Calculated properties

SevenNet-l3i5 (machine-learned potential) run on ilmenite nickel(II) titanate (R-3, rhombohedral), -1.5% [0001] uniaxial strain, lateral dimensions fixed (remark: not the ground state; without LO-TO splitting) finished: top optical phonon = 667 cm-1; vs experiment: unstrained NiTiO3 (R-3): highest zone-centre phonon = 705 cm⁻¹ (powder, Raman spectroscopy)